At the PBEsol level, Ruddlesden-Popper TiSr2O4 shows a volume of 13 Å³ per atom. In experiments on TiSr2O4 (I4/mmm), the volume is 13.58 Å³/atom (diffraction). According to PBEsol, Sc2Ga5InN8 in P-42m (on the lattice of InGa5Al2N8) has a mean distance to the nearest neighbour of 1.937 Å and a mean distance from the Sc site to its 4 nearest neighbours of 2.017 Å. According to LDA, Heusler Pd2LiSi has a density of states within about 0.2 eV of the Fermi level of 0.423 states/eV per atom and a mean Fermi velocity of 7.585 10⁵ m/s. At the MACE-MPA-0 (machine-learned potential) level, cubic ZrCdO3 shows a lowest optical phonon at the zone centre (negative if imaginary) of -182.3 cm⁻¹. At the PBE level, Hg4SSeTe2 in P3m1 (+1.6% uniaxial strain along [0001]) shows an energy relative to the unstrained cell of 1.326 meV/atom and a uniaxial stress, positive in tension of 0.827 GPa. According to MACE-MPA-0 (machine-learned potential), Al2LuYO6 in I-42m (remark: without LO-TO splitting) has a top optical phonon of 788 cm⁻¹. At the PBEsol level, Co4GeSi3 in R3 (+1.2% shear strain between [0001] and [11-20]) shows a mean distance to the nearest neighbour of 2.309 Å, a shortest distance from Co to its first shell of neighbours of 2.295 Å and a longest distance from Co to its first shell of neighbours of 2.777 Å. At the PBEsol level, GeSiN2O in Cc (+1% biaxial strain in the (001) plane) shows an energy relative to the unstrained cell of 1.910 meV/atom and a mean in-plane stress, positive in tension of 2.488 GPa.